Simulation summary

Q: What does PBEsol give for MoReO6 (space group P4mm) (ε_[100] = +2%, uniaxial)?
A: The mean atomic volume is 14 Å3/atom.

Task: estimate the r²SCAN+rVV10 result for silicon.
Answer: calculated electronic band gap 0.7 eV
In the lab, it shows a band gap of 1.1 eV (bulk).

Task: estimate the LDA result for W3V2C2N3 (space group Pm).
Answer: cell parameter a 4.869 Å, lattice parameter b 2.741 Å, c-axis lattice parameter 7.444 Å, ρ_calc 12.72 g/cc, average nearest-neighbor distance 2.111 Å and lattice angle β of the conventional cell 109.0 °

Q: What does PBEsol give for corundum vanadium sesquioxide (space group R-3c) (in the unit cell of Cr2O3)?
A: The net magnetic moment μ is 0.0 μ_B/atom.

Q: What does r2SCAN give for indium phosphide?
A: The Hill-averaged shear modulus GH is 34.85 GPa, the VRH Young's modulus is 89.15 GPa, the elastic tensor component C11 is 97.19 GPa, the elastic tensor component C12 is 52.34 GPa and the elastic tensor component C44 is 46.82 GPa.
As measured, it has a shear modulus of 34 GPa, a Young's modulus of 92 GPa (zincblende, single crystal, 300 K, any direction within (111) plane, derived from measured elastic constants, ultrasound velocity), a C11 of 102.2 GPa (single crystal, 298 K), a C12 of 57.6 GPa (cubic ZnS structure) and a C44 of 46 GPa (single crystal, 298 K).

Task: estimate the PET-OMAD-S+D3(BJ) (machine-learned potential) result for LaTaO4 (space group Cmc21) (+3.6% biaxial strain in the (001) plane).
Answer: mean atomic volume 14 Å3/atom
In experiments on unstrained LaTaO4 (Cmc21), the volume is 13.61 Å³/atom (diffraction).

Q: What does PBE give for wurtzite cadmium selenide?
A: The Hill-averaged shear modulus GH is 14.91 GPa, the VRH Young's modulus is 40.32 GPa, the elastic tensor component C11 is 66.55 GPa, the elastic tensor component C12 is 37.95 GPa and the elastic tensor component C13 is 31.18 GPa.
Experimentally, it has a shear modulus of 15.3 GPa, a Young's modulus of 42 GPa, a C11 of 74 GPa (hexagonal, class 6mm), a C12 of 46.09 GPa (single crystal, 298 K) and a C13 of 39.3 GPa (single crystal, 298 K).

Task: estimate the PBEsol result for Ni3PdSi4 (space group Pm).
Answer: density of states within about 0.2 eV of the Fermi energy 0.315 states/eV per atom

Q: What does PBEsol give for Zr2WSiO8 (space group R3m) (+2.25% uniaxial strain along [0001], other dimensions held)?
A: The ΔE vs. the undeformed cell is 5.463 meV per atom and the tension-positive uniaxial stress is 3.225 GPa.

Task: estimate the PBEsol result for Cs2TiF6 (space group P-3m1) (+1.5% biaxial strain in the (0001) plane, other dimensions held).
Answer: ΔE vs. the undeformed cell 1.528 meV per atom and mean in-plane normal stress in the tension-positive convention 0.883 GPa

Task: estimate the LDA result for M'-YTaO4 (space group P2/c) (remark: doubtful: it includes the strain energy of another functional's geometry).
Answer: E_form -3.7 eV per atom
As measured, it has a formation enthalpy of -2067 kJ/mol (M' monoclinic, powder, 298 K, oxide melt solution calorimetry with literature oxide enthalpies).

Q: What does PET-MAD-S 1.6+D3(BJ) (machine-learned potential) give for BiAsN2F2 (space group C2/c) (+4.5% shear deformation between [001] and [010])?
A: The ΔE vs. the undeformed cell is 1.566 meV per atom and the shear stress σs is 0.683 GPa.

Task: estimate the MACE-MPA-0 (machine-learned potential) result for Pt2NBr (space group P-4m2) (remark: doubtful: it relaxed to a cell whose proportions differ from the given one's by over 8%).
Answer: lowest Γ-point phonon frequency excluding acoustic modes (imaginary reported as negative) 53.95 cm⁻¹

Task: estimate the PBE+U result for manganese sulfide (space group R-3m) ((0001) biaxial strain, ε = +3.6%).
Answer: net magnetic moment μ 0.0 μ_B/atom

Task: estimate the PBE result for Co2VTiSi2 (space group Pmc21) (ε_[001] = -2.4%, uniaxial).
Answer: cell parameter a 3.666 Å, lattice parameter b 6.900 Å, c-axis lattice parameter 5.878 Å, ρ_calc 6.094 g/cc, average nearest-neighbor distance 2.352 Å and minimum first-shell distance around Co 2.244 Å

Q: What does PBEsol give for MoWTi2Si4 (space group Pmm2) ((001) biaxial strain, ε = +1.5%)?
A: The cell parameter a is 3.095 Å, the lattice parameter b is 8.126 Å, the c-axis lattice parameter is 4.619 Å, the ρ_calc is 6.973 g/cc, the average nearest-neighbor distance is 2.622 Å and the minimum first-shell distance around W is 2.613 Å.